Simulation summary

We ran DFT (r2SCAN) on AlSc₃N₄ [P2/m, monoclinic] (+0.75% biaxial strain in the (100) plane) and found that its length of lattice vector a is 5.399 Å, its cell parameter along the b axis is 3.140 Å, its cell parameter along the c axis is 10.41 Å, its density is 4.165 g cm⁻³, its mean distance to the closest neighbouring atom is 2.166 Å and its shortest N–X distance (X in the first shell) is 2.109 Å.

When LuCsCl₂Br₂ [R3m, rhombohedral] (at 1 GPa) is calculated with DFT (r2SCAN), the length of lattice vector a is 5.028 Å, the cell parameter along the c axis is 26.68 Å, the density is 4.594 g cm⁻³, the mean distance to the closest neighbouring atom is 2.849 Å, the shortest Lu–X distance (X in the first shell) is 2.558 Å and the maximum first-shell bond length around lutetium is 2.956 Å.

We ran DFT (r2SCAN) on Ni₂Ir₂Ge₃Si [Pm, monoclinic] (-1.5% biaxial strain in the (010) plane) and found that its length of lattice vector a is 5.166 Å, its cell parameter along the b axis is 3.629 Å, its cell parameter along the c axis is 6.052 Å, its density is 10.95 g cm⁻³, its mean distance to the closest neighbouring atom is 2.388 Å and its shortest Si–X distance (X in the first shell) is 2.370 Å.

We ran DFT (r2SCAN) on AlFe₅Si₄ [P4/mmm, tetragonal] and found that its length of lattice vector a is 2.745 Å, its cell parameter along the c axis is 13.77 Å, its density is 6.700 g cm⁻³ and its mean distance to the closest neighbouring atom is 2.347 Å.

When BiInAu₃ [P3m1, trigonal] is calculated with DFT (r2SCAN), the length of lattice vector a is 4.652 Å, the cell parameter along the c axis is 6.185 Å, the density is 13.10 g cm⁻³, the mean distance to the closest neighbouring atom is 2.806 Å, the shortest Au–X distance (X in the first shell) is 2.758 Å and the maximum first-shell bond length around gold is 3.592 Å.

When BClBrI [P2₁/m, monoclinic] is calculated with HSE06+D3, the length of lattice vector a is 6.727 Å, the cell parameter along the b axis is 7.354 Å, the cell parameter along the c axis is 6.760 Å, the density is 2.859 g cm⁻³, the mean distance to the closest neighbouring atom is 1.867 Å and the cell angle beta (conventional cell) is 118.5 deg.

We ran DFT (r2SCAN) on In2NSb [R3m] and found that its length of lattice vector a is 3.961 Å, its cell parameter along the c axis is 21.33 Å, its density is 6.282 g cm⁻³, its mean distance to the closest neighbouring atom is 2.351 Å, its shortest Sb–X distance (X in the first shell) is 2.755 Å and its maximum first-shell bond length around antimony is 2.918 Å.

We ran DFT (r2SCAN) on In₇P₂As₂Sb₃ [R3m, rhombohedral] and found that its length of lattice vector a is 4.415 Å, its cell parameter along the c axis is 75.87 Å, its density is 5.370 g cm⁻³ and its mean distance to the closest neighbouring atom is 2.657 Å.

We ran r2SCAN+D3(BJ) on C₂H₇N₃S₂ [P1̄, triclinic] (at 2 GPa) and found that its length of lattice vector a is 4.513 Å, its cell parameter along the b axis is 6.891 Å, its cell parameter along the c axis is 8.275 Å, its density is 1.826 g cm⁻³, its mean distance to the closest neighbouring atom is 1.190 Å and its shortest N–X distance (X in the first shell) is 1.027 Å.

We ran DFT (PBEsol) on GaMnHfC [P6̄m2, hexagonal] (no spin) and found that its length of lattice vector a is 3.082 Å, its cell parameter along the c axis is 12.73 Å, its density is 10.00 g cm⁻³ and its mean distance to the closest neighbouring atom is 2.225 Å.

We ran DFT (r2SCAN) on NbMoRu2Co2 [Cm] and found that its length of lattice vector a is 5.394 Å, its cell parameter along the b axis is 8.528 Å, its cell parameter along the c axis is 7.111 Å, its density is 10.53 g cm⁻³, its mean distance to the closest neighbouring atom is 2.560 Å and its cell angle beta (conventional cell) is 101.0 deg.

When AlGa₄P₃As₂ [Imm2, orthorhombic] is calculated with DFT (r2SCAN), the length of lattice vector a is 3.921 Å, the cell parameter along the b axis is 19.59 Å, the cell parameter along the c axis is 5.536 Å, the density is 4.285 g cm⁻³ and the mean distance to the closest neighbouring atom is 2.379 Å.

When C₁₀H₆S₂ [P1̄, triclinic] (at 1 GPa) is calculated with HSE06+D3, the length of lattice vector a is 5.662 Å, the cell parameter along the b axis is 7.469 Å, the cell parameter along the c axis is 9.424 Å, the density is 1.632 g cm⁻³, the mean distance to the closest neighbouring atom is 1.219 Å and the shortest S–X distance (X in the first shell) is 1.716 Å.

We ran DFT (r2SCAN) on Cr₂MoGe [Ama2, orthorhombic] and found that its length of lattice vector a is 4.658 Å, its cell parameter along the b axis is 6.659 Å, its cell parameter along the c axis is 6.670 Å, its density is 8.751 g cm⁻³ and its mean distance to the closest neighbouring atom is 2.394 Å.

When MoW₂ZrSe₃S₅ [Pm, monoclinic] (+0.5% uniaxial strain along [100]) is calculated with r2SCAN+D3(BJ), the length of lattice vector a is 5.782 Å, the cell parameter along the b axis is 3.290 Å, the cell parameter along the c axis is 12.61 Å, the density is 6.594 g cm⁻³, the mean distance to the closest neighbouring atom is 2.457 Å and the shortest Zr–X distance (X in the first shell) is 2.482 Å.

When PtZr₃S₆Se₂ [P3m1, trigonal] (-1.5% biaxial strain in the (0001) plane) is calculated with HSE06+D3, the length of lattice vector a is 3.603 Å, the cell parameter along the c axis is 24.19 Å, the density is 5.002 g cm⁻³, the mean distance to the closest neighbouring atom is 2.521 Å, the shortest Se–X distance (X in the first shell) is 2.465 Å and the maximum first-shell bond length around selenium is 2.659 Å.

We ran hybrid DFT (HSE06) on AlFeNaH₆ [P312, trigonal] (-0.75% biaxial strain in the (0001) plane) and found that its length of lattice vector a is 4.253 Å, its cell parameter along the c axis is 5.096 Å, its density is 2.327 g cm⁻³, its mean distance to the closest neighbouring atom is 1.678 Å, its shortest Fe–X distance (X in the first shell) is 1.589 Å and its maximum first-shell bond length around iron is 1.589 Å.

When TiCl₂ [Fmm2, orthorhombic] is calculated with HSE06+D3, the length of lattice vector a is 3.221 Å, the cell parameter along the b axis is 12.82 Å, the cell parameter along the c axis is 5.568 Å, the density is 3.431 g cm⁻³, the mean distance to the closest neighbouring atom is 2.434 Å and the shortest Ti–X distance (X in the first shell) is 2.434 Å. Measurements on TiCl2 (P-3m1) find a density of 3.13 g/cm³ (298 K, printed as relative density).

When orthorhombic inverse perovskite Ca₃SiO [Pnma, orthorhombic] is calculated with hybrid DFT (HSE06), the length of lattice vector a is 6.654 Å, the cell parameter along the b axis is 9.419 Å, the cell parameter along the c axis is 6.674 Å, the density is 2.609 g cm⁻³, the mean distance to the closest neighbouring atom is 2.513 Å and the shortest Si–X distance (X in the first shell) is 3.103 Å. In the lab, it shows a = 6.666, b = 9.426, c = 6.676 Å (diffraction, on the paper's own axes).

When CaCdPH [P63mc] is calculated with hybrid DFT (HSE06), the length of lattice vector a is 4.249 Å, the cell parameter along the c axis is 9.813 Å, the density is 3.994 g cm⁻³, the mean distance to the closest neighbouring atom is 2.208 Å, the shortest P–X distance (X in the first shell) is 2.578 Å and the maximum first-shell bond length around phosphorus is 2.578 Å.

When Fe₂Zr₂GeSb [I4̄2d, tetragonal] (spins ferromagnetic) is calculated with DFT (r2SCAN), the length of lattice vector a is 6.105 Å, the cell parameter along the c axis is 12.16 Å, the density is 7.156 g cm⁻³ and the mean distance to the closest neighbouring atom is 2.606 Å.

We ran DFT (PBEsol) on SnFe₆Si [P4/mmm, tetragonal] (+1.2% uniaxial strain along [110]) and found that its length of lattice vector a is 3.985 Å, its cell parameter along the c axis is 5.990 Å, its density is 8.412 g cm⁻³, its mean distance to the closest neighbouring atom is 2.456 Å, its shortest Fe–X distance (X in the first shell) is 2.417 Å and its maximum first-shell bond length around iron is 2.995 Å.

We ran DFT (r2SCAN) on CuNiAl12 [R-3] and found that its length of lattice vector a is 7.310 Å, its cell parameter along the c axis is 13.58 Å, its density is 3.536 g cm⁻³, its mean distance to the closest neighbouring atom is 2.697 Å, its shortest Cu–X distance (X in the first shell) is 2.754 Å and its maximum first-shell bond length around copper is 2.778 Å.

We ran DFT (r2SCAN) on NbTaN [Cm, monoclinic] (+1.5% biaxial strain in the (001) plane) and found that its length of lattice vector a is 5.379 Å, its cell parameter along the b axis is 9.319 Å, its cell parameter along the c axis is 4.897 Å, its density is 11.69 g cm⁻³, its mean distance to the closest neighbouring atom is 2.164 Å and its shortest Ta–X distance (X in the first shell) is 2.151 Å.